Calculated properties

## ZnCdSeTe (space group #25), (001) biaxial strain, ε = +1%
PET-MAD-S 1.6 (machine-learned potential) results
remark: without LO-TO splitting
highest optical phonon frequency at Γ: 181 1/cm

## Mo3WSe2Te6 (space group #44)
rVV10 results
theoretical minimum direct band gap: 0.726 eV

## Ac3Ge (space group #194)
PET-OMat-S (machine-learned potential) results
atomic volume: 35.1 Å3/atom

## CuAu-ordered GaAs0.5Sb0.5 (space group #115), (001) biaxial strain, ε = -2.4%
DFT-r2SCAN results
lowest ω_opt(Γ) (< 0 if imaginary): 64.79 1/cm

## BiSb3Se3Te3, 2D slab, +3% in-plane uniaxial strain perpendicular to the shortest lattice vector, other dimensions fixed
DFT-PBEsol results
theoretical energy gap: 0.58 eV

## NbPCl (space group P-6m2)
PBE+D3(BJ) results
cell parameter a: 3.254 Å
unit-cell edge length c: 24.07 Å
ρ: 4.796 g cm⁻³
mean nearest-neighbour (NN) spacing: 2.497 Å
shortest Nb nearest-neighbour distance: 2.432 Å
longest Nb–X distance (X = first-shell neighbor): 2.547 Å

## wurtzite MgO (space group P63mc), +1.8% shear strain between [1-100] and [0001]
PBEsol+D3 results
directionally averaged hole effective mass (harmonic mean): 0.826 m_0

## B1 TaC, at 10 GPa
DFT-PBE results
atomic volume: 10.9 Å3/atom
observed: TaC (Fm-3m) at ambient pressure: volume 11.04 Å³/atom (diffraction)